First-principles data

Ta2O5 (space group Pmmn) by PET-OMAD-S (machine-learned potential) (remark: doubtful) => mean atomic volume 13.8 Å³ per atom [experimental value: Ta2O5 (Pmmm): volume 12.73 Å³/atom (diffraction)]
Ge7SiC8 (space group P3m1) by LDA => mean density of states in a window of roughly ±0.4 eV centred on EF 0.171 states/eV per atom
HfZr3S8 (space group P1), -1.6% uniaxial strain along [100] by CHGNet 0.3.0 (machine-learned potential) => strain-induced change in total energy 0.719 meV per atom, uniaxial stress (+ tensile, − compressive) -0.631 GPa
InCu2ScO4 (space group C2/m), +3% biaxial strain parallel to (010), zero out-of-plane strain by PBEsol+U => strain-induced change in total energy 25.05 meV per atom, ⟨σ∥⟩ (tension positive) 9.342 GPa